Computed values

hexagonal WO3 [#191]; SevenNet-0 (machine-learned potential); mean atomic volume 15.7 Å³ per atom [lab value: volume = 14.99 Å³/atom (diffraction)]
Al1 Bi1 Ga1 N1 [#25]; PBE; bulk modulus K 66 GPa
Hg2 S1 Te1 [#8]; PET-OMat-S (machine-learned potential); formation energy per atom -0.12 eV per atom
TiSiO4 [P63mc]; PBE; average electron effective mass 2.95 m0
Bi1 Mn2 O7 V1 [#8], -2% (001) biaxial strain; PBE; largest atomic spin magnetic moment 3.575 μ_B; ΔE vs. the undeformed cell 8.289 meV/atom; average in-plane stress (tensile positive) -5.176 GPa
NaCl-type CeO; r2SCAN (remark: doubtful); electronic density of states near the Fermi level (within about 0.2 eV) 0.929 states/eV per atom
Al4 S1 Se2 Te1 [#156]; PBE+D3(BJ) (remark: without LO-TO splitting); highest optical phonon frequency at Γ 460 cm^-1
CsKAgSbCl6 [P42/mmc]; PBEsol; formation energy per atom -1.28 eV per atom
Cu1 Rb1 Se1 [#216]; r2SCAN (remark: without LO-TO splitting); highest optical phonon frequency at Γ 163 cm^-1
La2 O3 [#191], +2% (0001) biaxial strain; GW (G0W0 from PBEsol); calculated Eg 2.87 eV [lab value: unstrained La2 O3 (P-3m1): band gap = 5.4 eV]
Cr1 S4 V1 [#10], -4.5% (001) biaxial strain; optB88-vdW; magnetic moment 0.00 Bohr magnetons per atom
β-Si3N4; PBEsol+D3(BJ); mean atomic volume 10.3 Å³ per atom [lab value: volume = 10.40 Å³/atom (295 K, diffraction)]